Cu6 Ga1 Sb1 (Pmm2), under an applied pressure of 15 GPa / LDA / atomic volume: 11.8 Å3/atom
Cu2 In3 Ti3 (P6̄2m), under biaxial strain of +1.6% in the (0001) plane / PBEsol / atomic volume: 17.1 Å3/atom
KFeO3 (Pm-3m), spins parallel / r2SCAN / atomic volume: 11.0 Å3/atom
F7 In1 K1 Tl1 (Amm2) / HSE06 / atomic volume: 16.0 Å3/atom
beta-TiCu₃ / r2SCAN / atomic volume: 12.7 Å3/atom
Mo1 S3 Sr1 (Pm3̄m), under an applied pressure of 4.5 GPa / r2SCAN / atomic volume: 20.6 Å3/atom
Bi1 In2 Ni3 (P6/mmm), under biaxial strain of +1.5% in the (0001) plane / MACE-MPA-0 (machine-learned potential) / atomic volume: 18.5 Å3/atom
Co4 Fe3 Ni5 (Pmm2) / PBEsol / atomic volume: 10.6 Å3/atom
SiSn (P3m1), -2.25% biaxial strain in the (0001) plane / PET-MAD-S 1.6 (machine-learned potential) / atomic volume: 26.5 Å3/atom
Cd3 Mg1 Se4 (C2/m) / r2SCAN / atomic volume: 22.4 Å3/atom
Al2 Fe1 Ir2 Mn1 Ti2 (P4̄m2) / r2SCAN / atomic volume: 13.3 Å3/atom
F6 N1 O2 Sb1 (Cmmm) / SevenNet-l3i5+D3(BJ) (machine-learned potential) (remark: doubtful: it relaxed to a cell whose proportions differ from the given one's by over 8%) / atomic volume: 14.7 Å3/atom
NaLaTa2O6 (Fm-3m) / r2SCAN / atomic volume: 12.8 Å3/atom
In3GaTeSe2S (Pm) / HSE06+D3 / atomic volume: 29.7 Å3/atom
Cu2CdSiSe2Te2 (Fmm2) / SG4 / atomic volume: 24.5 Å3/atom
C2 In2 Ti1 V3 (P3m1) / r2SCAN+D3(BJ) / atomic volume: 13.4 Å3/atom
CuSbAs2 (I-42d), -1.5% biaxial strain in the (001) plane / SevenNet-0 (machine-learned potential) (remark: doubtful: it relaxed to a cell whose proportions differ from the given one's by over 8%) / atomic volume: 24.8 Å3/atom
PbVO3 (P21/m) / r2SCAN / atomic volume: 14.8 Å3/atom; vs experiment: PbVO3 (P4mm): volume 13.53 Å³/atom (300 K, diffraction)
Mg1 Pb1 S1 Se1 (P6̄m2), under biaxial strain of +0.8% in the (0001) plane / PET-MAD-S 1.6+D3(BJ) (machine-learned potential) / atomic volume: 23.4 Å3/atom
C₁₂H₁₂Br₄CuN₂ (P1̄), under biaxial strain of -0.8% in the (100) plane / r2SCAN+rVV10 / atomic volume: 11.9 Å3/atom; vs experiment: unstrained C12H12Br4CuN2 (P-1): volume 12.62 Å³/atom (120 K, diffraction)
Ag5 Cu3 (Amm2), -0.8% strain applied along the [010] axis / PBEsol / atomic volume: 14.7 Å3/atom
Ni1 Rh8 (I4/mmm) / SevenNet-l3i5 (machine-learned potential) / atomic volume: 13.9 Å3/atom
Rh1 Sn4 (P3₁21), under biaxial strain of -1% in the (112̄0) plane / r2SCAN / atomic volume: 23.1 Å3/atom
CH₃SiNO (Pnma) / HSE06+D3(BJ) / atomic volume: 12.6 Å3/atom
Au5 Cu3 (I4mm) / PBEsol / atomic volume: 15.0 Å3/atom
Ge7 Y3 (Cmmm), under biaxial strain of +1.2% in the (001) plane / PBEsol / atomic volume: 20.2 Å3/atom
fcc Ar (Fm-3m) / r2SCAN+D3(BJ) (remark: doubtful) / atomic volume: 37.2 Å3/atom
Cd1 O3 Zn2 (P3m1) / PBEsol / atomic volume: 13.2 Å3/atom
AlGa3AsSb3 (P3m1), +2% biaxial strain in the (0001) plane / PBEsol / atomic volume: 28.1 Å3/atom
Mn2 O6 Ti1 Zn1 (R3), under biaxial strain of -0.75% in the (0001) plane / PBEsol / atomic volume: 9.8 Å3/atom
perovskite SrNbNO₂ / vdW-DF3-opt2 / atomic volume: 13.0 Å3/atom
rock-salt YN (Fm-3m), +1.6% biaxial strain in the (110) plane / r2SCAN / atomic volume: 15.0 Å3/atom; vs experiment: unstrained YN (Fm-3m): volume 14.50 Å³/atom (diffraction)